DFT results

Q: What does HSE06 give for Ag$_2$InO$_4$Sc (P-3m1)?
A: The computed band gap is 1.73 eV.

Q: What does B3LYP give for PbSb$_2$Te$_4$ (I-4m2)?
A: The computed band gap is 0.00 eV.

Task: estimate the HSEsol result for epsilon-FeSi (P213) (-3% uniaxial strain along [001]) (remark: doubtful: the step to a band edge, which was taken from another method's bands, may not hold here).
Answer: computed band gap 1.27 eV
When unstrained FeSi (cubic B20, P213) is measured, the band gap is 0.07 eV (single crystal, infrared reflectivity).

Q: What does HSE06@PBE give for AlGa$_3$In$_2$N$_6$ (P3m1) (+1.6% (11-20) biaxial strain)?
A: The computed band gap is 1.28 eV.

Task: estimate the PBE result for In$_2$Ni$_3$Pd (P-6m2) (ε$_{biax}$ = -1.5% in the (0001) plane, all other strains zero).
Answer: computed band gap 0.00 eV

Task: estimate the PBEsol result for ordered Ge$_{0.25}$Si$_{0.75}$ (Pm) (ε$_{biax}$ = -4.5% in the (001) plane, all other strains zero).
Answer: computed band gap 0.00 eV

Q: What does HSE06@PBE give for PbMg3Se2Te2 (Pm)?
A: The computed band gap is 1.98 eV.

Task: estimate the HSEsol result for SrAl2SnO6 (I-42m).
Answer: computed band gap 2.38 eV

Task: estimate the GW (G0W0@PBE) result for ZrPtS4 (P2/m) (-1% biaxial strain in the (100) plane).
Answer: computed band gap 1.22 eV

Task: estimate the PBE result for Ba3ZrTi2O9 (P4mm) (+0.75% biaxial strain in the (001) plane).
Answer: computed band gap 1.74 eV

Q: What does PBEsol give for wurtzite GaN (P63mc) (at 8 GPa)?
A: The computed band gap is 2.16 eV.
Measurements on GaN (P63mc) at ambient pressure find a band gap of 3.39 eV (300 K).

Q: What does HSE06@PBE give for ordered Sr$_{0.5}$Ba$_{0.5}$HfO$_3$ (P4/mmm)?
A: The computed band gap is 5.51 eV.